DFT results

- MnS (I-4m2, No. 119), biaxial ε_∥ = -2%, (001) plane: DFT-HSE06 theoretical energy gap 3.21 eV
- LiNbO3-type MgO3Si, uniaxially strained by -3% along [0001]: HSE06@PBE theoretical energy gap 7.26 eV; vs experimental value: unstrained MgO3Si (enstatite, Pbca): band gap 8.8 eV (300 K, normal-incidence specular reflectance)
- AlNbO7Sr3 (I4mm, No. 107), under biaxial strain of +1% in the (001) plane, other dimensions fixed: DFT-PBEsol theoretical energy gap 0.19 eV
- BaCaHfZrO6 (Pmmm), on the lattice of BaPbHfZrO6: PBE0 theoretical energy gap 5.70 eV
- hexagonal Na3Sb, biaxial ε_∥ = -1.2%, (11-20) plane: DFT (LDA) theoretical energy gap 0.41 eV; vs experimental value: Na3Sb (hexagonal, P63/mmc): band gap 1.1 eV (n-type photocathode)
- RuSi (P63/mmc, No. 194): DFT (LDA) theoretical energy gap 0.00 eV; vs experimental value: RuSi (P213): band gap 0.26 eV (electrical transport)
- BInN2 (R3m, No. 160): DFT-PBE theoretical energy gap 0.39 eV
- Al3In2P5 (Imm2, No. 44), biaxial ε_∥ = +1%, (100) plane: HSE06@PBE theoretical energy gap 1.90 eV
- MgGeO2 (Cmc21): DFT (LDA) theoretical energy gap 1.73 eV
- HfS3Se3Sn2 (P3m1, No. 156): DFT-HSE06 theoretical energy gap 0.99 eV
- Mo3S4Se4W (P3m1, No. 156), biaxial ε_∥ = -2%, (0001) plane: PBE+D3(BJ) theoretical energy gap 0.61 eV
- MgO2Zn (P3m1, No. 156), uniaxially strained by -1.6% along [11-20]: HSE06@PBE theoretical energy gap 3.43 eV; vs experimental value: Mg0.5Zn0.5O (alloy): band gap 4.5 eV (film, metastable solid solution)
- Cd2S3SeZn2 (P3m1, No. 156), uniaxially strained by +1.5% along [0001]: HSE06@PBE theoretical energy gap 2.10 eV
- orthorhombic CaCl2 (Pnnm, No. 58): GW (G₀W₀@PBE) theoretical energy gap 8.21 eV; vs experimental value: band gap 10.5 eV (single crystal, XPS and quantum yield)
- Br5LiNa4 (I4/mmm, No. 139), uniaxially strained by +0.5% along [001]: HSEsol theoretical energy gap 5.12 eV
- Li2NbO6Ta (R3, No. 146): HSE06@PBE theoretical energy gap 5.44 eV